Calculated properties

| compound | symmetry | case | theory | remark | result | experiment |
|---|---|---|---|---|---|---|
| GaAl3Sb3As | Pmm2 | -0.75% biaxial strain in the (100) plane | DFT-HSE06 | - | length of lattice vector a 4.299 Å; lattice constant b 8.497 Å; unit-cell parameter c 5.984 Å; volumetric mass density 4.489 g/cm3; avg. NN distance r_NN 2.561 Å; shortest As–neighbor distance in the first coordination shell 2.469 Å | - |
| AgBS2 | P2_1 | - | PET-OMAD-S (machine-learned potential) | without LO-TO splitting | maximum zone-center phonon frequency (no LO-TO splitting) 893 cm⁻¹ | - |
| double perovskite WZnBa2O6 | - | - | DFT (LDA) | - | volume per atom 12.8 Å3/atom | volume = 13.37 Å³/atom (diffraction) |
| In4C3 | R-3m | - | DFT (LDA) | - | volume per atom 16.4 Å3/atom | - |
| Fe2Pd2Al | R-3m | - | DFT-PBEsol | - | S-wave velocity of the polycrystalline material 2.370 km s⁻¹; elastic Debye temperature θ_D 337.0 K | - |
| body-centered cubic V | - | +1.5% [111] uniaxial strain | BLYP | doubtful: the average over energy may be far from the value at the Fermi level itself, and can even change the other way | density of states N(E) averaged over approximately E_F ± 0.2 eV 1.931 states/eV per atom | - |
| PtSSe | C2/m | under biaxial strain of +2.4% in the (100) plane | rVV10 | - | volume per atom 22.7 Å3/atom | - |
| ScCo2Pb | Fm-3m | - | HSE03 | doubtful | Hill-averaged shear modulus G_H 47.53 GPa; VRH-averaged elastic modulus E 120.1 GPa; single-crystal elastic constant C11 123.7 GPa; single-crystal elastic constant C12 64.84 GPa; single-crystal elastic constant C44 65.54 GPa; Voigt-Reuss-Hill Poisson ratio ν_VRH 0.263 | - |
| TiSrP2O8 | C2/m | - | r²SCAN+D3(BJ) | - | volume per atom 12.7 Å3/atom | TiSrP2O8 (C2/c): volume = 12.90 Å³/atom (293 K, diffraction) |
| MoBaAsO6 | P312 | - | DFT-PBEsol | doubtful; without LO-TO splitting | maximum zone-center phonon frequency (no LO-TO splitting) 725 cm⁻¹ | - |
| HfZrBr8 | P2 | - | rVV10 | - | formation enthalpy -1.69 eV per atom | - |
| Ti3Ni2Ga | P4/mmm | - | WC | doubtful: it includes the strain energy of another functional's geometry | formation enthalpy -0.41 eV per atom | - |
| TiO2(B) | C2/m | +1% [001] uniaxial strain | HISS | - | theoretical lowest direct band-gap energy E_dir 5.363 eV | unstrained TiO2 (anatase, I41/amd): smallest direct gap = 3.5 eV |
| MgLiKS2 | I-4m2 | - | DFT-PBEsol | - | volume per atom 21.7 Å3/atom | - |
| antiperovskite SnCa3O | - | (111) in-plane biaxial strain of +1.5%, no out-of-plane cell relaxation | DFT-HSE06 | - | theoretical lowest direct band-gap energy E_dir 0.431 eV; strain energy E_s 4.719 meV atom⁻¹; average of the two in-plane principal stresses (tension taken as positive) 2.164 GPa | - |
| CdNaP | F-43m | - | r²SCAN+D3(BJ) | - | theoretical bandgap energy 0.59 eV | - |
| CaInVF6 | P312 | -1.5% uniaxial strain along [0001] | WC | - | largest local spin magnetic moment μ_spin 1.808 Bohr magnetons | - |
| rutile SnO2 | P4_2/mnm | +0.8% [110] uniaxial strain | DFT-HSE06 | - | theoretical bandgap energy 2.88 eV | unstrained SnO2 (rutile, P42/mnm): band gap = 3.5 eV |
| AlCr3 | Fm-3m | - | DFT-r2SCAN | doubtful | wavenumber of the lowest-lying optical phonon at the Brillouin zone centre (negative if imaginary) 216.8 cm⁻¹ | - |
| HfNi2Si2 | I4/mmm | - | DFT-r2SCAN | - | length of lattice vector a 3.724 Å; unit-cell parameter c 9.621 Å; volumetric mass density 8.762 g/cm3; avg. NN distance r_NN 2.371 Å | - |
| BaCdIn3 | I-4m2 | - | DFT-r2SCAN | - | density of states N(E) averaged over approximately E_F ± 0.2 eV 0.310 states/eV per atom; Hill-averaged shear modulus G_H 21.62 GPa; VRH-averaged elastic modulus E 55.17 GPa; single-crystal elastic constant C11 66.14 GPa; single-crystal elastic constant C12 22.94 GPa; single-crystal elastic constant C13 29.77 GPa | - |
| CsCl-type CdY | - | - | DFT-HSE06 | - | theoretical bandgap energy 0.00 eV | - |
| InGaAsBi | I2_12_12_1 | - | r²SCAN+D3(BJ) | doubtful: it includes the strain energy of another functional's geometry | formation enthalpy -0.16 eV per atom | - |
| ScInO3 | P6_3/mmc | at the lattice parameters of InGaO3 | DFT-PBEsol | - | Hill-averaged shear modulus G_H 62.76 GPa; VRH-averaged elastic modulus E 173.7 GPa; single-crystal elastic constant C11 360.0 GPa; single-crystal elastic constant C12 269.3 GPa; single-crystal elastic constant C13 164.1 GPa | - |
| ordered HgSe0.4Te0.6 | R3m | ε = +1.5% along [1-100], all other strain components zero | DFT (LDA) | - | strain energy E_s 1.536 meV atom⁻¹; uniaxial stress (tension positive) 1.050 GPa | - |
| W3SSe5 | P3m1 | at the lattice parameters of Zr3SSe5 | rev-vdW-DF2 | - | density of states N(E) averaged over approximately E_F ± 0.2 eV 0.657 states/eV per atom | - |
| AuPd3 | R-3m | - | WC | - | density of states N(E) averaged over approximately E_F ± 0.4 eV 1.410 states/eV per atom | - |
| YSH | P-6m2 | -1.6% biaxial strain in the (11-20) plane | AM05 | - | volume per atom 14.2 Å3/atom | - |
| PbBr3 | C2/m | +1.12% shear strain between [100] and [010] | r²SCAN+rVV10+SOC | - | theoretical lowest direct band-gap energy E_dir 2.126 eV | - |
| Au2SiSe3 | Cc | - | PET-OMat-S (machine-learned potential) | - | bulk modulus K 15 GPa | - |
| ScYP2 | P4/mmm | - | vdW-DF3-opt1 | - | energy relative to the composition-weighted average of ScP and YP in their Fm-3m forms 52.41 meV atom⁻¹ | - |
| InZnTi4O2 | P-6m2 | - | optB88-vdW | - | density of states N(E) averaged over approximately E_F ± 0.2 eV 0.703 states/eV per atom | - |